Ni6MgPr12 (space group #204) by r²SCAN => energy of formation -0.18 eV/atom
HfCu3Te4 (space group #11) by rev-vdW-DF2 => net moment 0.00 μB/atom
18R-tin(IV) selenide by Boltzmann equation in r2SCAN+rVV10 => share of the lattice thermal conductivity that is tunnelling between modes at 300 K by the Boltzmann equation in r2SCAN 1.86 %, mean width of the phonons, as a share of their frequency, at 300 K by the Boltzmann equation in r2SCAN 1.53 %, mean lattice thermal conductivity in r2SCAN with dispersion forces at 300 K 6.2 W/(m K); vs lab value: SnSe2 (P-3m1): thermal conductivity 6.9 W/(m K) (single crystal, in the basal plane, 300 K, laser flash)
Fe3MnSi4 (space group #146) by r2SCAN+DMFT at 600 K with a fixed double counting => daylight transmittance of a metal's 10 nm film by DMFT 29 %, paramagnet's gap in DMFT's optics 0.0 eV, weight of the conductivity under 0.5 eV by DMFT, as a share of the bands' 101 %, absorption coefficient at 5000 nm by DMFT 13.5 per μm, reflectance at 5000 nm by DMFT 69 %, solar absorptance of a flat surface by DMFT 54 %
Heusler Ni2NbGa (space group Fm-3m) by Meep, on r2SCAN => wire-grid extinction ratio at 365 nm 45.4 dB, wire-grid transmittance at 365 nm 61 %
CdPdY4 (space group #216), (111) slab by r²SCAN => surface energy 1.08 J/m2
Mg2RuSi (space group P63/mmc) by r2SCAN+rVV10 => bulk modulus 101 GPa
VZrO4 (space group #13) by r²SCAN => lowest optical vibration 150 cm⁻¹
Cu2Ca2Si3 (space group #63) by r²SCAN => bulk modulus 83 GPa
Li6Au (space group Cmcm) by r²SCAN => density 3.04 g/cm³, energy above competing phases 10 meV/atom, cohesive energy 2.06 eV/atom, states at Fermi level 0.35 per eV per atom
Tl2Se3 (space group Cc), temperature: 300 by Boltzmann equation in r2SCAN => mean width of the phonons, as a share of their frequency, at 300 K by the Boltzmann equation in r2SCAN 14.90 %
monoclinic As2Se3 (space group P21/c) by HSE06, with r2SCAN's spin-orbit correction => theoretical band gap in the photodiode 1.99 eV